Calculated properties

compound & symmetry & system & functional & computed VBM–CBM gap [eV] & measured \\
\hline
Co$_{3}$IrNb$_{4}$ & I4/mmm & ε_[110] = -1.5%, uniaxial & HSE06 hybrid DFT & 0.00 & - \\
zinc-blende CdS & F$\bar{4}$3m & ε = +1.5% along [111], all other strain components zero & GW (G0W0 from HSE06) & 2.43 & unstrained CdS (sphalerite, F-43m): band gap = 2.42 eV (298 K) \\
gamma-InSe & - & -3% biaxial strain parallel to (0001) & HSE06+D3(BJ) & 1.75 & unstrained InSe (R3m): band gap = 1.35 eV (at an unstated temperature, from exciton peaks in transmission) \\
Pd$_{2}$Si & Immm & at the lattice parameters of Cu$_{2}$Si & r2SCAN meta-GGA & 0.00 & unstrained Pd2Si (P-62m): band gap = 0 eV (a metal, no gap) \\
Al$_{5}$AsGaP$_{5}$ & Cm & - & HISS & 2.49 & - \\
GaIrNb & P$\bar{6}$2m & - & HSE06 hybrid DFT & 0.00 & - \\
LaYAl2 & Amm2 & - & HSE06 hybrid DFT & 0.00 & - \\
Cd$_{3}$Se$_{4}$Sn & I$\bar{4}$2m & ε_[100] = -2%, uniaxial & HSEsol & 1.48 & - \\